orthorhombic Gd2 Hf1 Na2 O12 Si3 (No. 73)
functional: HSE06
computed band-gap energy: 5.29 eV

monoclinic B8 F32 Mg3 Mn1 (No. 12)
functional: HSE06
computed band-gap energy: 7.27 eV

Cs3O(PF6) (P4/mbm)
functional: HSE06
computed band-gap energy: 2.08 eV

clinopyroxene MgGeO3 (No. 15)
functional: HSE06
computed band-gap energy: 4.59 eV
lab value: MgGeO3 (Pbca): optical gap = 5.68 eV (polycrystal, 295 K, diffuse reflectance)